Calculated properties

crystal & symmetry & system & theory & result & measured \\
\hline
AuCu5Sn6 & C2/m & - & PET-OMat-S (machine-learned potential) & lowest optical phonon at the zone centre (negative if imaginary) 44.01 cm⁻¹ & - \\
In & Pm3̄m & at 1 GPa & vdW-DF2 & volume 34.6 Å³ per atom & In (I4/mmm) at ambient pressure: volume 26.14 Å³/atom (diffraction) \\
BaPbSn₂O₆ & P4/mmm & +1% uniaxial strain along [001], other dimensions held & PBE & mean electron effective mass 0.20 electron masses & - \\
pyrite-type MgF₂ & - & at 10 GPa & PBEsol & volume 9.3 Å³ per atom & MgF2 (P42/mnm) at ambient pressure: volume 10.73 Å³/atom (diffraction) \\
Ni4GeSi3 & R3 & -1.2% biaxial strain in the (0001) plane & r2SCAN & density of states within about 0.2 eV of the Fermi level 0.318 states/eV per atom; energy relative to the unstrained cell 2.876 meV/atom; mean in-plane stress, positive in tension -3.374 GPa & - \\
NiAs-type MgS & - & - & PBEsol & density 2.676 g/cm³; mean distance to the nearest neighbour 2.596 Å; lattice constant a 3.630 Å; lattice constant c 6.130 Å; shortest distance from Mg to another atom 2.596 Å & MgS (NaCl type, Fm-3m): density 2.66 g/cm³ \\
TaWCo6 & P-6m2 & +2% biaxial strain in the (10-10) plane, other dimensions held & PBE & largest spin moment on one atom 0.547 μB; mean in-plane stress, positive in tension 10.59 GPa & - \\
RhCu₃ & Cmme & on the lattice of CoCu3 & PBEsol & mean distance to the nearest neighbour 2.397 Å; mean distance from the Rh site to its 14 nearest neighbours 2.673 Å & - \\
zinc-blende GaN & F-43m & - & GFN1-xTB (tight binding) & volume 12.9 Å³ per atom & GaN (P63mc): volume 11.52 Å³/atom (diffraction) \\
cubic RbPbI₃ & Pm3̄m & on the lattice of CsPbI3 & PBEsol & hole mass (harmonic mean over directions) 0.136 m_e & - \\
tungstenite (WS₂) & P6₃/mmc & - & r²SCAN+D3(BJ) & lowest optical phonon at the zone centre (negative if imaginary) 25.79 cm⁻¹ & - \\
Be & P6₃/mmc & - & r²SCAN+rVV10 & volume 7.9 Å³ per atom & volume 8.11 Å³/atom (diffraction) \\